formula  symmetry  system  theory  remark  result  observed
V2CaO4  Cmcm  -  PBEsol  doubtful: it relaxed to a cell whose proportions differ from the given one's by over 8%  D(E) averaged from about 0.4 eV below to about 0.4 eV above E_F 0.427 states/eV per atom; spin polarization near the Fermi level 15.88 %; maximum site-projected spin moment 0.373 Bohr magnetons  V2CaO4 (antiferromagnetic low-temperature phase, P21/c): ordered moment = 1.06 μB (for V, neutron powder diffraction)
Al10Ga2SiAs5Sb6  P3m1  middle pair  PET-OMat-S (machine-learned potential)  doubtful: the cells may differ in a second way, such as a distortion that only some of them made, so their differences needn't come from the stated change  E_int of the pair (< 0 for attraction) 0.129 eV  -